Calculated properties

L12 Ni3Pt; PBE; aggregate compressional wave velocity V_P: 5.075 km s⁻¹; transverse sound velocity v_t of the polycrystalline aggregate: 2.682 km s⁻¹; θ_D from elastic constants: 387.7 K
rock-salt titanium(III) nitride, +1% uniaxial strain along [001], other dimensions held; MEAM (force field) (remark: without LO-TO splitting); maximum zone-center phonon frequency (no LO-TO splitting): 465 1/cm
monoclinic NbSnS4 (P2/m), -2.25% uniaxial strain along [010], other dimensions held; PBE+D3(BJ); electronic DOS in a window of about ±0.2 eV centered on the Fermi energy: 0.406 states/eV per atom; uniaxial stress σ (positive in tension): -2.987 GPa
CaPbTi2O6 (Pmm2), at 2.5 GPa; LDA (remark: doubtful); m_e*: 0.83 m₀
hexagonal tungsten(IV) sulfide (P63/mmc); PBE+D3(BJ); minimum optical phonon frequency ω_min at the Γ point (imaginary modes negative): 29.22 1/cm; mean electronic dielectric constant ε_∞: 11.63; vs measured: WS2 (3R, R3m): electronic permittivity = 6.8 (along c, from reflectance at 0.83 um, at liquid-nitrogen temperature)
orthorhombic Mo3WS8 (Imm2), +0.5% biaxial strain in the (010) plane; PBE+D3(BJ); lattice parameter a: 3.166 Å; b: 24.12 Å; unit cell dimension c: 5.483 Å; calculated density: 5.775 g cm⁻³; ⟨d_NN⟩: 2.403 Å; minimum distance from Mo to its nearest neighbors: 2.402 Å
hexagonal Cu2In2O5 (P63/mmc); MACE-MPA-0 (machine-learned potential); C44: 27.15 GPa; ν (Hill average): 0.405; aggregate compressional wave velocity V_P: 5.096 km s⁻¹; transverse sound velocity v_t of the polycrystalline aggregate: 2.038 km s⁻¹; θ_D from elastic constants: 291.1 K
austenitic Ni2MnGa, +4.5% biaxial strain in the (111) plane, other dimensions held; MACE-MPA-0 (machine-learned potential); elastic strain energy: 53.11 meV atom⁻¹; mean in-plane stress σ_∥ (positive = tensile): 13.54 GPa
GaB3N2P2 (Imm2); PBE+D3(BJ); calculated density: 2.801 g cm⁻³; ⟨d_NN⟩: 1.705 Å; lattice parameter a: 3.001 Å; unit cell dimension c: 5.092 Å; mean Ga-site bond distance (CN = 3): 1.863 Å
tetragonal Sn4CdS5 (I-4m2); HSE06 (remark: doubtful: the gap is so narrow that the bands may be crossed or inverted); calculated smallest direct gap: 0.773 eV
4H-germanium, -4.5% biaxial strain in the (0001) plane; GFN1-xTB (tight binding) (remark: without LO-TO splitting); maximum zone-center phonon frequency (no LO-TO splitting): 258 1/cm; vs measured: unstrained Ge (diamond cubic, Fd-3m): highest zone-centre phonon = 300.5 cm⁻¹ (300 K, micro-Raman spectroscopy)
monoclinic GeSiO4 (C2); PBEsol; lattice parameter a: 8.913 Å; b: 5.043 Å; unit cell dimension c: 8.423 Å; calculated density: 2.890 g cm⁻³; conventional-cell β: 90.95 degrees
rhombohedral RuIrNi2Al4 (R-3m); SevenNet-0 (machine-learned potential); bulk modulus B: 205 GPa
rhombohedral Al4HfZrC5 (R3m); rSCAN (remark: doubtful: it includes the strain energy of another functional's geometry); enthalpy of formation: -0.60 eV atom⁻¹
tetragonal LuAgS2 (I41/amd), -1.6% biaxial strain in the (100) plane; r²SCAN; cell volume per atom: 20.6 Å³ per atom
cubic Laves phase LaNi2, -1.5% biaxial strain in the (001) plane; WC; electronic DOS in a window of about ±0.2 eV centered on the Fermi energy: 0.574 states/eV per atom
hexagonal MoCo2 (P63/mmc); PBEsol; enthalpy of formation: -0.02 eV atom⁻¹
tetragonal BaHfZn2 (P4/mmm), +2% uniaxial strain along [110]; PBEsol; electronic DOS in a window of about ±0.2 eV centered on the Fermi energy: 0.657 states/eV per atom; uniaxial stress σ (positive in tension): 1.718 GPa
rhombohedral zinc silicon nitride (R3m), +3% biaxial strain in the (10-10) plane; PBEsol; unit cell dimension c: 15.94 Å; calculated density: 4.634 g cm⁻³; ⟨d_NN⟩: 1.789 Å; minimum distance from N to its nearest neighbors: 1.673 Å; first-shell N bond distance (max.): 2.177 Å; strain perpendicular to the (10-10) plane: -1.993 %
Mg6SeTe5 (Cmmm), +1.6% biaxial strain in the (001) plane; HSE06@PBE; calculated smallest direct gap: 1.117 eV
hexagonal Be2YN2Cl (P-6m2), +1.6% biaxial strain in the (0001) plane; PBEsol; m_e*: 1.08 m₀
trigonal PbZnTe2 (P3m1); GLLB-SC; hole effective mass m_h* harmonically averaged over directions: 0.741 m₀
tetragonal Pb2AlNbO6 (P4/mmm), +1% biaxial strain in the (001) plane; PBE (remark: doubtful); mean electronic dielectric constant ε_∞: 7.055
rhombohedral Sn4GeSTe4 (R3m), +3% biaxial strain in the (11-20) plane, other dimensions held; PBE (remark: doubtful); hole effective mass m_h* harmonically averaged over directions: 0.130 m₀
orthorhombic W2TeO9 (Cmmm), +3% shear strain between [001] and [010]; PBE0@PBE; calculated smallest direct gap: 3.673 eV
orthorhombic ZrTi3Si8 (Amm2); PBE; enthalpy of formation: -0.57 eV atom⁻¹
triclinic GaAl2BN4 (P1); PBE (remark: doubtful: the cells may differ in a second way, such as a distortion that only some of them made, so their differences needn't come from the stated change); hole effective mass m_h* harmonically averaged over directions: 2.130 m₀; relative energy E_rel (reference: Pm ordering): -29.06 meV atom⁻¹
hexagonal BaTiS3 (P63/mmc), at 3 GPa; PBE; lattice parameter a: 6.640 Å; unit cell dimension c: 5.742 Å; calculated density: 4.261 g cm⁻³; ⟨d_NN⟩: 2.598 Å; minimum distance from S to its nearest neighbors: 2.417 Å; first-shell S bond distance (max.): 2.417 Å; vs measured: BaTiS3 (BaNiO3 type, P63/mmc) at ambient pressure: a = 6.73, c = 5.829 Å (hexagonal axes, may be orthorhombic)
AlGaAs2 (F-43m); GFN1-xTB (tight binding); cell volume per atom: 22.8 Å³ per atom
RbCdScN2 (P-4m2); GW (G0W0 from PBE); calculated smallest direct gap: 1.868 eV
rhombohedral Au4SnSb (R3), at 8 GPa; PET-MAD-S 1.6 (machine-learned potential); cell volume per atom: 19.2 Å³ per atom
T′-lanthanum copper oxide, +1.5% uniaxial strain along [100], other dimensions held; PBEsol; elastic strain energy: 2.061 meV atom⁻¹; uniaxial stress σ (positive in tension): 3.441 GPa